First-principles data

rhombohedral ZnCdS2 [R3m]; HSE06@PBE; calculated smallest direct gap 2.234 eV
tetragonal SnZnSb2 (110) [I-42d], 4.5 Å thick film; HSE06; calculated smallest direct gap 1.320 eV [observed: bulk SnZnSb2 (chalcopyrite, I-42d): band gap 0.4 eV (298 K)]
GeSnO4 [Cmmm], (100) surface, 6.5 Å film; HSE06@PBE; calculated smallest direct gap 2.508 eV
orthorhombic Ge2Si (100) [Pmn21], 5.9 Å film with H-terminated surfaces; LDA; calculated smallest direct gap 1.406 eV
B1 MgO (001), 12.6 Å thick film; HSE06; calculated smallest direct gap 5.001 eV [observed: bulk MgO (Fm-3m): band gap 7.8 eV]
orthorhombic Cd3SSeTe (100) [Imm2], 6.6 Å thick film; r2SCAN; calculated smallest direct gap 1.581 eV
trigonal SnSSe [P-3m1], 2D slab, 3 ML; PBE+D3(BJ)+SOC; calculated smallest direct gap 1.296 eV
orthorhombic Li2HOI (001) [Pnma], 6.5 Å thick film; r2SCAN; calculated smallest direct gap 4.535 eV
Ga4AlAs5 [R3m]; PBE; calculated smallest direct gap 0.368 eV [observed: Al0.2Ga0.8As (alloy, F-43m): band gap 1.7 eV (film, host layers of quantum well solar cell)]
orthorhombic NbScO4 (100) [Pmn21], 10.2 Å thick film; PBEsol; calculated smallest direct gap 2.551 eV [observed: bulk NbScO4 (monoclinic wolframite-type, P2/c): band gap 4.8 eV (powder, UV-vis diffuse reflectance)]
Ruddlesden-Popper PbBa2O4 (001) [I4/mmm], 13.4 Å thick film; HSE06@PBE; calculated smallest direct gap 2.756 eV
c-Si (110), 9.6 Å film with H-terminated surfaces; HSE06; calculated smallest direct gap 1.719 eV [observed: bulk Si (diamond, Fd-3m): smallest direct gap 3.4 eV (approximate)]
monoclinic AlIn4P2As3 (100) [C2], 9.4 Å thick film; PBE; calculated smallest direct gap 1.111 eV
rhombohedral Pb4S3Se [R-3m]; HSE06; calculated smallest direct gap 0.734 eV
orthorhombic SrI2 (100) [Pnma], 6.3 Å thick film; HSE06@PBE; calculated smallest direct gap 4.912 eV
monoclinic ZrHf3S4Se4 [Pm]; rSCAN; calculated smallest direct gap 0.906 eV
orthorhombic NbTaLi2O6 [Amm2]; PBEsol; calculated smallest direct gap 3.436 eV
tetragonal TiZrSr2O6 (100) [I4/m], 5.6 Å thick film; B3LYP; calculated smallest direct gap 5.385 eV
CdSe, (10-10)-oriented slab, thickness of about 8 Å, with substitution of the outermost Se by S; PBE; calculated smallest direct gap 1.480 eV
SnGeS2 [Pmc21], sheet, 1 layer; PBE0@PBE; calculated smallest direct gap 3.016 eV
trigonal Si3H [P-3m1]; r2SCAN; calculated smallest direct gap 1.675 eV
rhombohedral GaAgSbCl (11-20) [R3m], 8.7 Å thick film; HSE06+D3(BJ); calculated smallest direct gap 2.297 eV
A-type Y2O3 (11-20) [P-3m1], 7.3 Å thick film; PBE; calculated smallest direct gap 2.854 eV [observed: bulk Y2O3 (Ia-3): band gap 5.6 eV (approximate value)]
rhombohedral RbCsClI (11-20) [R3m], 7.7 Å thick film; PBE; calculated smallest direct gap 3.328 eV